| Formula | Space group | System | expt. | Functional | Remark | Result |
|---|---|---|---|---|---|---|
| MgZn4Se5 | R3m, No. 160 | - | - | DFT-PBEsol | - | elastic constant C13 37.25 GPa; elastic constant C33 109.2 GPa; elastic constant C44 19.80 GPa; Poisson's ratio (Hill average) 0.323; longitudinal speed of sound in a polycrystal 4.364 km/s; transverse speed of sound in a polycrystal 2.232 km/s |
| AgCuTl2S4 | I-42m | +1.2% biaxial strain in the (001) plane | - | DFT-r2SCAN | - | lattice constant a 5.892 Å; lattice constant c 11.08 Å; density 6.115 g/cm³; mean distance to the nearest neighbour 2.397 Å; shortest distance from Tl to its first shell of neighbours 2.595 Å; longest distance from Tl to its first shell of neighbours 2.595 Å |
| HfSi2 | Cmcm, No. 63 | same cell size and shape as NbSi2 | - | PET-OMat-S (machine-learned potential) | without LO-TO splitting | top optical phonon 471 cm⁻¹ |
| In3Ga3P4As2 | P3m1 | - | - | DFT-r2SCAN | - | hole mass (harmonic mean over directions) 0.200 m_e |
| Eu4CdSTe4 | R3m, No. 160 | - | - | PET-OMat-S (machine-learned potential) | - | shear modulus (Hill average) 18.92 GPa; Young's modulus (Hill average) 48.77 GPa; elastic constant C11 61.96 GPa; elastic constant C12 24.61 GPa; elastic constant C13 27.99 GPa; elastic constant C33 60.81 GPa |
| Bi4Te3S3 | Pmn21 | - | - | HSE06+D3(BJ) | - | energy of mixing from Bi2S3 and Bi2Te3 in the Pnma structure 65.14 meV/atom |
| Mg2CdZnSe4 | P-4m2 | - | - | DFT-PBEsol | - | elastic Debye temperature 224.4 K |
| Fe2Co | P-3m1, No. 164 | - | - | HSE12 | - | net moment 2.67 μB per atom |
| Cd4SeTe3 | Pm | - | - | DFT (LDA) | doubtful: it includes the strain energy of another functional's geometry | energy of formation -0.37 eV per atom |
| GaSbSSe3 | P1, No. 1 | - | - | DFT-HSE06 | - | computed smallest direct gap 2.311 eV |
| Rb2CdF2Cl2 | I4/mmm | - | - | r2SCAN+D4 | - | lowest optical phonon at the zone centre (negative if imaginary) 56.13 cm⁻¹; mean electronic relative permittivity 2.520; long-wavelength refractive index (mean over directions) 1.587; birefringence (extraordinary less ordinary index) 0.049 |
| Sc2AgGa | P4/mmm, No. 123 | - | - | SG4 | - | bulk modulus 89 GPa |
| PtAg3 | Pm-3m, No. 221 | - | - | EAM (force field) | - | lowest optical phonon at the zone centre (negative if imaginary) 103.0 cm⁻¹ |
| As2OSeS | P1, No. 1 | - | - | rVV10 | without LO-TO splitting | top optical phonon 657 cm⁻¹ |
| Cr2Pt | Fd-3m, No. 227 | - | - | DFT-HSE06 | - | volume 12.4 Å³ per atom |
| Na2SrOsO6 | Fm-3m, No. 225 | - | - | DD-r2SCANH | - | computed band gap 2.76 eV |
| KNa2ZnH5 | Immm, No. 71 | - | - | r2SCAN+D3(BJ)-ATM | without LO-TO splitting | top optical phonon 1303 cm⁻¹ |
| CrMo2Rh6Pt3 | C2/m, No. 12 | - | - | DFT-r2SCAN | - | net moment 0.28 μB per atom |
| Sr2Ge | Fm-3m, No. 225 | uniaxial strain ∥ [111]: -1% | - | DFT-HSE06 | - | computed smallest direct gap 0.744 eV |
| Sr2Cr3As2O2 | I-4m2, No. 119 | (001) plane strained biaxially by -3% | unstrained Sr2Cr3As2O2 (I4/mmm): ordered moment = 3.1 μB (for Cr, 4 K, neutron powder diffraction) | DFT-r2SCAN | - | density of states within about 0.2 eV of the Fermi level 0.394 states/eV per atom; spin polarisation near the Fermi level 29.81 %; largest spin moment on one atom 3.186 μB; energy relative to the unstrained cell 19.64 meV/atom; mean in-plane stress, positive in tension -6.141 GPa |
| TaIr2Cu | I4/mmm | -1.6% biaxial strain in the (001) plane | - | BLYP | - | volume 15.4 Å³ per atom |
| Co2AsPO8 | P-1, No. 2 | - | - | r2SCAN+rVV10 | - | mean electron mass 1.12 electron masses |
| V4CrMo5 | Amm2, No. 38 | - | - | MACE-MPA-0 (machine-learned potential) | - | bulk modulus 281 GPa |
| LaAuSi | Pmma, No. 51 | - | - | optPBE-vdW | doubtful: it includes the strain energy of another functional's geometry | energy of formation -0.76 eV per atom |